Computed values

compound	space group	system	theory	remark	result	observed
ordered K0.5Na0.5Cl	P-3m1	+0.75% (0001) biaxial strain	PBE0	-	calculated band-gap energy 6.98 eV	-
YSbTe4	P-6m2	at 1.5 GPa	DFT (r2SCAN)	-	calculated band-gap energy 0.00 eV	-
InBN2	Pmmn	-	rev-vdW-DF2	-	orientationally averaged effective hole mass (harmonic average) 0.298 m₀	-
NiWS3Se	P3m1	at p = 3 GPa	rev-vdW-DF2	-	D(E) averaged from about 0.2 eV below to about 0.2 eV above E_F 0.423 states/eV per atom	-
wurtzite InN	P63mc	-	DFT (r2SCAN)	-	elastic stiffness coefficient c44 50.90 GPa; Poisson's ratio from the Hill-averaged bulk and shear moduli 0.320; empirical Vickers hardness estimate 8.604 GPa; polycrystalline longitudinal elastic wave velocity v_l 5.612 km s⁻¹; shear sound speed (polycrystalline) 2.887 km s⁻¹; θ_D^el 384.8 K	Knoop hardness = 1140 kgf/mm² (wurtzite), Debye temperature = 660 K (298 K); InN (P63mc): C44 = 55 GPa (film, grazing-incidence inelastic x-ray scattering)
SbFeO3	R3m	[0001] axis strained uniaxially by -1.5%	r2SCAN+rVV10	-	orientationally averaged effective hole mass (harmonic average) 1.446 m₀; largest atomic spin magnetic moment 3.969 μB	-
CsCl-type AgZn	-	[111] axis strained uniaxially by +2%	r2SCAN+D3(BJ)-ATM	-	calculated band-gap energy 0.00 eV	unstrained AgZn (phase not stated): band gap = 0 eV (metallic, no gap)
ordered Ge1.5Si1.5N4	R3	-	GLLB-SC	-	CBM effective mass 0.34 m₀	-
ordered W0.25Mo0.75Se2	P-6m2	-	rev-vdW-DF2	-	D_calc 7.440 g/cm³; mean nearest-neighbour distance 2.541 Å; unit cell dimension a 3.303 Å; c 26.07 Å; ⟨d_NN⟩ (Se site, 3-fold coordination) 2.541 Å	-
Ge5SiN8	F-43m	-	DFT (PBE)	-	CBM effective mass 0.39 m₀	-
CoCl2	-	2D slab, uniaxial strain of +2% in the sheet plane, transverse to the shortest primitive vector	MACE-MPA-0 (machine-learned potential)	without LO-TO splitting	highest-frequency Γ mode without LO–TO splitting 216 cm-1	-
Bi2Te3	-	2D slab, in-plane ε_xx = ε_yy = +0.75%	PET-OMAD-S (machine-learned potential)	-	frequency of the lowest Γ-point optical mode (negative values denote imaginary frequencies) 36.94 cm-1	-
Na2Zn2CSe	P4mm	+3% uniaxial strain along [110], other dimensions held	DFT (PBEsol)	-	CBM effective mass 0.11 m₀	-
ScYN2	P4/mmm	-	DFT (PBEsol)	-	V/N 12.8 Å3/atom	-
HfSSe	-	2D slab, uniaxially strained by +3.2% along a shortest lattice vector, transverse dimensions unchanged	DFT (PBE)	-	orientationally averaged effective hole mass (harmonic average) 0.201 m₀; strain energy 9.188 meV atom⁻¹; σ_2D (uniaxial, tensile positive) 2.254 N/m	-
ordered Si1.5Ge0.5C	Pmm2	-	PBE+D3(BJ)	-	D(E) averaged from about 0.4 eV below to about 0.4 eV above E_F 0.136 states/eV per atom	-
Cu3Co5	Pmm2	-	EAM (force field)	without LO-TO splitting	highest-frequency Γ mode without LO–TO splitting 303 cm-1	-
Cu2TlSe2	I4/mmm	+2.4% biaxial strain in the (100) plane, other dimensions held	DFT (PBE)	-	D(E) averaged from about 0.2 eV below to about 0.2 eV above E_F 0.495 states/eV per atom; strain energy 5.739 meV atom⁻¹; direction-averaged in-plane stress σ_ip (positive for tension) 1.697 GPa	-
FeAlO3	R32	at p = 4 GPa	CHGNet 0.3.0 (machine-learned potential)	-	V/N 9.4 Å3/atom	FeAlO3 (Pna21) at ambient pressure: volume = 9.85 Å³/atom (298 K, diffraction)
HfNbO4	P-4m2	at p = 10 GPa	DFT (PBEsol)	-	D(E) averaged from about 0.2 eV below to about 0.2 eV above E_F 0.650 states/eV per atom	-
TiWCS	P-6m2	-	PET-OMat-S (machine-learned potential)	-	V/N 12.7 Å3/atom	-
CdZnSn2O6	R3	-	DFT (r2SCAN)	-	E_form -1.67 eV per atom	-
MoAs	P63/mmc	-	DFT (PBEsol)	-	V/N 15.8 Å3/atom	-
Hf4W2SiGeO16	P-4m2	-	DFT (PBE)	-	D(E) averaged from about 0.4 eV below to about 0.4 eV above E_F 0.389 states/eV per atom	-
YTaO4	Cmmm	-	DFT-LDA	-	orientationally averaged effective hole mass (harmonic average) 2.287 m₀	-
Ga3Al3NAs5	Pmm2	+0.8% (001) biaxial strain	DFT (PBE)	-	V/N 21.5 Å3/atom	-
Pt2Mo-type VNi2	-	[100] axis strained uniaxially by +1%	DFT (PBEsol)	-	frequency of the lowest Γ-point optical mode (negative values denote imaginary frequencies) 192.6 cm-1	-
FePdNi6	P4/mmm	+1.5% (001) biaxial strain	PET-OMat-S (machine-learned potential)	-	strain energy 3.581 meV atom⁻¹; direction-averaged in-plane stress σ_ip (positive for tension) 3.209 GPa	-
1T-HfSe2	P-3m1	at 4 GPa	PBE+D3(BJ)	-	frequency of the lowest Γ-point optical mode (negative values denote imaginary frequencies) 109.2 cm-1	-
GeGaSbS4	I-4m2	-	PET-OMAD-S (machine-learned potential)	without LO-TO splitting	highest-frequency Γ mode without LO–TO splitting 243 cm-1	-
Sc3C2I	P-3m1	in the Y3C2I lattice	DFT (r2SCAN)	-	calculated band-gap energy 0.77 eV	-
VSnSe4	-	sheet, -2% uniaxial strain along a shortest lattice vector	PET-OMat-S (machine-learned potential)	-	strain energy 2.194 meV atom⁻¹; σ_2D (uniaxial, tensile positive) -0.895 N/m	-